Computed values

We ran r2SCAN on tetragonal Nb8 Rh1 Sb4 Si2 in I-42m and found that its bulk modulus is 168 GPa.
When monoclinic Pd3 Sn4 in C2/m is calculated with PBEsol, the bulk modulus is 109 GPa.
When rhombohedral Fe9 Nb2 Tb1 in R-3m is calculated with r2SCAN, the bulk modulus is 151 GPa.
We ran r²SCAN+rVV10 on KSn4Te5 in C2/m and found that its bulk modulus is 38 GPa.
We ran r²SCAN+U on Y2CuGe4O12 in P-1 and found that its bulk modulus is 102 GPa.
When K3Al2(PO4)3 in Pna21 is calculated with r²SCAN+rVV10, the bulk modulus is 37 GPa.
When orthorhombic Na2 P1 Pd1 in Cmcm is calculated with PBEsol, the bulk modulus is 39 GPa.
When tetragonal Ag1 Cu3 in P4/nmm is calculated with r2SCAN, the bulk modulus is 140 GPa.
When tetragonal Ba1 Nb2 O6 Ti2 in P4/mmm is calculated with r2SCAN, the bulk modulus is 195 GPa.
When calcium ferrite-type MgAl2O4 in Pnma is calculated with r2SCAN, the bulk modulus is 216 GPa. As measured, it has a bulk modulus of 213 GPa (calcium ferrite type, equation-of-state fit, K' fixed to 4).
When GaVO4 in C2/m is calculated with r²SCAN+U, the bulk modulus is 161 GPa.
When tetragonal Cu1 In2 P1 Se2 in I-4m2 is calculated with r²SCAN+rVV10, the bulk modulus is 67 GPa.
We ran LDA on trigonal Li1 Se2 Ti1 in P-3m1 and found that its bulk modulus is 66 GPa.
When clinopyroxene ZnSiO$_{3}$ is calculated with r2SCAN, the bulk modulus is 87 GPa. In the lab, it shows a bulk modulus of 73.9 GPa (single crystal, single-crystal X-ray P-V data to 1.92 GPa).
When tetragonal Ga2 Nb3 in P4/mbm is calculated with r2SCAN, the bulk modulus is 179 GPa.
We ran r2SCAN on face-centered cubic Pb and found that its bulk modulus is 44 GPa. Experiment gives Pb (Fm-3m) a bulk modulus of 42 GPa (298 K).